[BEEF-vdW] uranium dialuminide (space group Fd-3m), +2.4% uniaxial strain along [001]: atomic volume = 19.7 Å^3/atom
[r2SCAN] AlPt2 (space group Pnma): atomic volume = 14.6 Å^3/atom
[BEEF-vdW] Rb2NaBi (space group P63/mmc): atomic volume = 47.0 Å^3/atom
[rigid-ion Morse (force field)] ZrAl2SrO6 (space group P4/mmm): atomic volume = 10.2 Å^3/atom
[r2SCAN+rVV10] FeC6Ge2N6 (space group P-3) (remark: doubtful: the cell's symmetry or starting geometry may have kept it from a lower structure): atomic volume = 15.6 Å^3/atom
[PBEsol] CsGeBi (space group P6_3mc): atomic volume = 37.4 Å^3/atom
[HSE06+D3] SrBr2 (space group R-3m): atomic volume = 37.9 Å^3/atom; vs expt.: SrBr2 (P4/n): volume 32.22 Å³/atom (diffraction)
[r2SCAN] Ga5InFe2Y8 (space group I4/mmm): atomic volume = 22.8 Å^3/atom
[PBEsol] indium fluoride (space group R-3c), +0.75% biaxial strain in the (0001) plane: atomic volume = 15.2 Å^3/atom; vs expt.: unstrained InF3 (R-3c): volume 15.19 Å³/atom (diffraction)
[PET-OMAD-S (machine-learned potential)] Pt5Hf3 (space group Pbam): atomic volume = 17.1 Å^3/atom
[LDA] 2H-niobium ditelluride: atomic volume = 25.2 Å^3/atom; vs expt.: NbTe2 (C2/m): volume 26.20 Å³/atom (diffraction)
[r2SCAN] lead metaantimonate (space group P-31m), at 7.5 GPa: atomic volume = 13.7 Å^3/atom; vs expt.: PbSb2O6 (P-31m) at ambient pressure: volume 14.54 Å³/atom (diffraction)